Formula, Symmetry, Case, Method, Remark, Result, lab value
IrCoSi₂, "P2₁, monoclinic", -, LDA, -, formation energy -0.69 eV per atom, -
La2HfN2Se2, P-6m2, on the lattice of La2HfN2S2, r²SCAN, -, mean NN distance 2.468 angstrom; average of the 4 shortest interatomic distances from the Se site 2.793 angstrom, -
ordered In₀.₅Ga₀.₅S₀.₅Te₀.₅, "Pm, monoclinic", +1.6% isotropic strain within the (001) plane, AM05, "doubtful: the k-points may have missed a band edge, or a crossing of bands", CBM effective mass 0.36 m₀, -
cubic WO₃, -, +0.75% isotropic strain within the (001) plane, BLYP, -, frequency of the lowest Γ-point optical mode (negative values denote imaginary frequencies) -317.6 cm⁻¹, -
Al₃B₅N₈, "P3m1, trigonal", at p = 3 GPa, r²SCAN+D3(BJ), -, mean density of states in a window of roughly ±0.4 eV centred on E_F 0.159 states/eV per atom, -
NiCo₂RuSi₈, "P4/mmm, tetragonal", at p = 8 GPa, GGA-PBEsol, -, mean atomic volume 12.7 Å3/atom, -
MnCuO₂, "P1̄, triclinic", at p = 5 GPa, LDA+U, -, CBM effective mass 0.98 m₀, -
SnTiCd₂O₆, "R3, rhombohedral", +1% isotropic strain within the (0001) plane, r²SCAN, -, computed bandgap energy 2.70 eV, -
Bi4PO4Cl, C2/m, -2% biaxial strain in the (001) plane, HSE06@PBE, -, computed smallest valence-to-conduction band gap at the same k-point 0.875 eV, -
Cu₂IrNiCo₄, "P2/m, monoclinic", -, r²SCAN, -, net magnetic moment μ 1.13 μ_B/atom, -
ReSSe, -, sheet, GGA-PBE, -, mean NN distance 2.452 angstrom; thickness d from the bottommost to the topmost atom 3.425 angstrom; lattice constant a 3.131 angstrom; average of the 6 shortest interatomic distances from the Re site 2.493 angstrom, -
HFeO₂, "Cmcm, orthorhombic", initially C2/m, GGA-PBEsol, -, D_calc 4.517 g cm⁻³; mean NN distance 1.563 angstrom; lattice constant a 2.997 angstrom; unit-cell parameter b 11.41 angstrom; lattice parameter c 3.819 angstrom; minimum pair distance r_min around Fe sites 1.916 angstrom, "density 4 g/cm³ (lepidocrocite (γ)), a = 3.06, b = 12.51, c = 3.87 Å (diffraction, on the paper's own axes)"
ordered WSi₀.₅Ge₀.₅, "C2/m, monoclinic", -, optB88-vdW, -, mean atomic volume 15.5 Å3/atom, -
MoW, Pm-3m, on the lattice of NbW, PET-OMat-S (machine-learned potential), -, "speed of sound (longitudinal, polycrystalline) 5.095 km/s; v_t (polycrystal) 2.829 km/s; θ_D^el 363.9 K", -
Sn₄Pt, "Ccce, orthorhombic", -1% isotropic strain within the (001) plane, GGA-PBEsol, -, computed bandgap energy 0.00 eV, "unstrained Sn4Pt (orthorhombic Sn4Pt type, Ccce): band gap 0 eV (metallic, no gap)"
La₃GeN₃O₂, "Fmm2, orthorhombic", -, r²SCAN, -, CBM effective mass 0.90 m₀, -
B27 TiSi, -, -, GGA-PBEsol, -, maximum first-shell Ti–neighbour separation r_max 2.741 angstrom, -
W2MoS3Se3, Cm, +0.8% biaxial strain in the (001) plane, PBE+D3(BJ), -, energy relative to the unstrained structure 0.879 meV per atom; mean in-plane normal stress in the tension-positive convention 1.120 GPa, -
PbWS3Se, P3m1, -, rev-vdW-DF2, -, formation energy -0.18 eV per atom, -
ordered Hf₀.₅Ti₀.₅O₂, "P4̄m2, tetragonal", -, GGA-PBE, -, formation energy -3.18 eV per atom, "HfTiO4 (orthorhombic alpha-PbO2 type, disordered, Pbcn): formation enthalpy -2034 kJ/mol (powder, 298 K, oxide-melt solution calorimetry with tabulated oxide enthalpies)"
CoRu₂W, "P4/mmm, tetragonal", -, r²SCAN, -, mean atomic volume 13.3 Å3/atom, -
Si3GeO8, P4/mmm, -, GGA-PBE, -, mean atomic volume 8.4 Å3/atom, -
Ni₂CoFe, "F4̄3m, cubic", -, GGA-PBE, -, formation energy 0.03 eV per atom, -
alpha-AlPO₄, -, -0.8% isotropic strain within the (0001) plane, GGA-PBEsol, -, computed smallest valence-to-conduction band gap at the same k-point 5.767 eV, -
PbSiGe2, R3m, -, GGA-PBEsol, -, mean atomic volume 26.0 Å3/atom, -
Ni, I4/mmm, -, GGA-PBEsol, -, D_calc 9.306 g cm⁻³; mean NN distance 2.398 angstrom; lattice constant a 2.891 angstrom; lattice parameter c 2.507 angstrom; average of the 10 shortest interatomic distances from the Ni site 2.420 angstrom, "Ni (cubic, Fm-3m): density 8.9 g/cm³ (293 K)"
Ti₃NbSi₄, "Pmmm, orthorhombic", -, LDA, -, mean atomic volume 14.2 Å3/atom, -
open-framework Si (Si24), Cmcm, -, GGA-PBE, -, v_t (polycrystal) 4.729 km/s; θ_D^el 556.9 K, "Si (Fd-3m): transverse speed of sound 5420 m/s (average value); Si (diamond, Fd-3m): Debye temperature 645 K (300 K)"
Sn₂PbSrO₆, "P4/mmm, tetragonal", -, HSE, -, computed smallest valence-to-conduction band gap at the same k-point 4.112 eV, -
Co₃La₂, "Cmce, orthorhombic", uniaxial strain ε = +1.6% along [001], r²SCAN+rVV10, -, computed bandgap energy 0.00 eV, -
ScBiSeTe₂, -, "nanosheet, +2.4% uniaxial strain along the shortest lattice vector", HSEsol, -, ionization potential 5.83 eV, -
MgCdS2, P3m1, -, MACE-MPA-0+D3(BJ) (machine-learned potential), -, mean atomic volume 23.8 Å3/atom, -